Simulation summary

Task: estimate the r2SCAN result for HfAuGa (P6$_3$mc).
Answer: net magnetic moment μ 0.00 μ_B/atom

Task: estimate the r2SCAN result for CsBa3Ge4 (Pmmn).
Answer: net magnetic moment μ 0.00 μ_B/atom

Q: What does r2SCAN give for YAc$_2$V$_2$N$_6$ (I4/mmm)?
A: The net magnetic moment μ is 0.00 μ_B/atom.

Task: estimate the r2SCAN result for Zr$_4$Ge$_3$ (I$\bar{4}$3d).
Answer: net magnetic moment μ 0.00 μ_B/atom

Task: estimate the r2SCAN result for C15 HfCr$_2$.
Answer: net magnetic moment μ 0.00 μ_B/atom

Task: estimate the r2SCAN+rVV10 result for MgZn13P4Se8 (P-42m).
Answer: net magnetic moment μ 0.00 μ_B/atom

Q: What does r2SCAN give for HoIrGe (Pnma) (remark: 4f moments left out)?
A: The net magnetic moment μ is 0.00 μ_B/atom.

Task: estimate the r2SCAN result for cubic BaFeO$_3$ (Pm$\bar{3}$m).
Answer: net magnetic moment μ 0.80 μ_B/atom
As measured, BaFeO3 (Pm-3m) has a saturation moment per atom of 0.7 μB (cubic perovskite, powder, in a saturating field, magnetisation).

Task: estimate the r2SCAN+rVV10 result for AlB$_3$O$_6$ (P6$_3$/mmc).
Answer: net magnetic moment μ 0.00 μ_B/atom

Q: What does r2SCAN+rVV10 give for AgAl3P2Te2 (P-4m2)?
A: The net magnetic moment μ is 0.00 μ_B/atom.

Task: estimate the r2SCAN result for TaO(AsO4) (Pnma).
Answer: net magnetic moment μ 0.00 μ_B/atom

Task: estimate the r2SCAN+rVV10 result for RbKCuP (P2$_1$/m).
Answer: net magnetic moment μ 0.00 μ_B/atom

Task: estimate the r2SCAN+rVV10 result for K$_7$Ga$_9$S$_{16}$ (P1).
Answer: net magnetic moment μ 0.00 μ_B/atom

Task: estimate the r2SCAN+rVV10 result for Tl$_2$InAlP$_4$ (I$\bar{4}$).
Answer: net magnetic moment μ 0.00 μ_B/atom

Q: What does r2SCAN give for TlInF$_4$ (C2/c)?
A: The net magnetic moment μ is 0.00 μ_B/atom.

Task: estimate the r2SCAN result for MgSc8(SH)6S10 (C2).
Answer: net magnetic moment μ 0.00 μ_B/atom

Q: What does r2SCAN give for AuAl (P213)?
A: The net magnetic moment μ is 0.00 μ_B/atom.

Task: estimate the r2SCAN+U+rVV10 result for CuCrO4 (P21).
Answer: net magnetic moment μ 0.00 μ_B/atom

Task: estimate the r2SCAN+rVV10 result for Cd$_2$Sn$_2$As$_3$P (C2).
Answer: net magnetic moment μ 0.00 μ_B/atom

Q: What does r2SCAN give for W$_6$Re$_2$PtC$_7$ (R$\bar{3}$m)?
A: The net magnetic moment μ is 0.00 μ_B/atom.

Task: estimate the r2SCAN result for HfGe$_2$ (Pmmn).
Answer: net magnetic moment μ 0.00 μ_B/atom

Q: What does r2SCAN+rVV10 give for Ga$_2$Sb$_4$O$_9$ (P$\bar{4}$2$_1$c)?
A: The net magnetic moment μ is 0.00 μ_B/atom.

Task: estimate the r2SCAN result for Ag$_2$Al (P4/nmm).
Answer: net magnetic moment μ 0.00 μ_B/atom

Task: estimate the r2SCAN result for NbPt6V3Te3Se9S8 (P3) (remark: the magnetic order is undecided).
Answer: net magnetic moment μ 0.13 μ_B/atom

Task: estimate the r2SCAN result for ZnGaBr$_3$ (P2$_1$/c).
Answer: net magnetic moment μ 0.00 μ_B/atom

Task: estimate the r2SCAN result for Pb$_8$Zr$_6$TaMoO$_{24}$ (R3) (remark: the magnetic order is undecided).
Answer: net magnetic moment μ 0.07 μ_B/atom

Task: estimate the PBEsol result for Ti2AgC (P-3m1).
Answer: net magnetic moment μ 0.00 μ_B/atom

Q: What does r2SCAN give for Rb$_2$SrV$_2$O$_6$ (I4/mmm)?
A: The net magnetic moment μ is 0.00 μ_B/atom.

Q: What does r2SCAN give for FeCoGe2 (iron cobalt germanide) (#4)?
A: The net magnetic moment μ is 0.00 μ_B/atom.

Q: What does r2SCAN+rVV10 give for AuIn$_{31}$P$_{31}$I (R3m)?
A: The net magnetic moment μ is 0.00 μ_B/atom.

Task: estimate the r2SCAN result for ReGe2 (I4/mmm).
Answer: net magnetic moment μ 0.00 μ_B/atom

Q: What does r2SCAN+rVV10 give for In$_9$Se$_8$ (P$\bar{6}$m2)?
A: The net magnetic moment μ is 0.00 μ_B/atom.